Simulation summary

compound & space group & functional & remark & result & experimental value \\
\hline
B11 ZrAg & #129 & SCAN & - & formation enthalpy -0.17 eV atom⁻¹ & - \\
Tl4Ta2S11 & P-1 & BLYP & it relaxed far from the starting structure & formation enthalpy -0.64 eV atom⁻¹ & - \\
orthorhombic Al$_{2}$W$_{3}$O$_{12}$ & - & B3LYP & the highest of several in any direction & LO(Γ) frequency 1051 1/cm & - \\
BeAl6O10 & P21/c & rVV10 & - & formation enthalpy -3.17 eV atom⁻¹ & BeAl6O10 (phase not stated): formation enthalpy = -5619.1 kJ/mol (298 K) \\
CrCl3 & C2/m & HSE06 & - & net spin moment 0.75 Bohr magnetons per atom & CrCl3 (R-3): saturation moment per atom = 0.72 μB (in a saturating field, magnetometry) \\
L21 Pd$_{2}$ZrAl & - & r²SCAN+rVV10 & - & unit-cell edge length a 6.404 Å & a = 6.394 Å (polycrystal, powder X-ray diffraction) \\
BN & F-43m & PBE+D3 & - & G (polycrystalline average) 391 GPa; isotropic modulus of elasticity E 875 GPa; polycrystalline Poisson's ratio ν 0.118; elastic stiffness constant C$_{11}$ 794 GPa; elastic stiffness constant C$_{12}$ 175 GPa; elastic stiffness constant C$_{13}$ 175 GPa & shear modulus = 405 GPa (cubic, polycrystal, 298 K, binderless sintered, grain size 2-12 um), Young's modulus = 850 GPa (cubic, polycrystal, bulk, 100 nm indent depth, nanoindentation), Poisson's ratio = 0.12 (cubic, polycrystal, 298 K), C11 = 820 GPa (cubic (c-BN)), C12 = 190 GPa \\
α-GeTe & #160 & PBE0 & - & calculated band-gap energy 1.23 eV & optical gap = 0.5 eV \\
Mo$_{2}$S$_{3}$ & #11 & optB86b-vdW & - & Mo spin magnetic moment m$_{s}$ 0.00 μ_B & - \\
C14 YOs$_{2}$ & - & GGA-PBE & - & formation enthalpy -0.30 eV atom⁻¹ & formation enthalpy = -74.4 kJ/mol (powder, direct synthesis calorimetry at 1473 K) \\
SnGeS$_{3}$ & #14 & revPBE+D3 & - & formation enthalpy -0.44 eV atom⁻¹ & - \\
fluorite-type SrCl$_{2}$ & - & rVV10 & - & unit-cell edge length a 6.984 Å & a = 6.98 Å (C1 (fluorite or antifluorite type)) \\